Computed values

At the LDA level, Pt3Ni2CuAl6 in Cmmm (remark: doubtful: it includes the strain energy of another functional's geometry) shows an energy of formation of -0.7 eV per atom.

At the AM05 level, CrNb2CN2 in P-3m1 (remark: doubtful: it includes the strain energy of another functional's geometry) shows an energy of formation of -0.9 eV per atom.

According to BEEF-vdW, LaIrGe2 in Cmcm (remark: doubtful: it includes the strain energy of another functional's geometry) has an energy of formation of -0.8 eV per atom.

According to PBEsol+SOC, HfPo in F-43m has an energy of formation of 0.8 eV per atom.

At the r²SCAN-L level, CdZn2S2Se in R3m shows an energy of formation of -0.8 eV per atom.

According to SevenNet-l3i5 (machine-learned potential), Ba2SrSn3O9 in Cmmm has an energy of formation of -2.2 eV per atom.

According to MACE-MPA-0 (machine-learned potential), FeCSi in C2/m (remark: not the ground state; doubtful: it relaxed to a cell whose proportions differ from the given one's by over 8%) has an energy of formation of 0.2 eV per atom.

At the LDA level, Zn4SSe2Te in Pmm2 shows an energy of formation of -0.6 eV per atom.

According to PBEsol, Mn2Fe3Co5 in P4/mmm has an energy of formation of 0.0 eV per atom.

At the r2SCAN level, Hf3TiBi2As2 in P-3m1 (P-3m1 ordering, 50% unlike pairs) shows an energy of formation of -0.7 eV per atom.

At the r2SCAN level, Y5SbBi4 in I4/m shows an energy of formation of -1.2 eV per atom.

At the PBEsol level, KCO2H in Cmcm shows an energy of formation of -1.3 eV per atom. In experiments on it, the formation enthalpy is -679.7 kJ/mol (298.15 K, critically evaluated thermochemical data).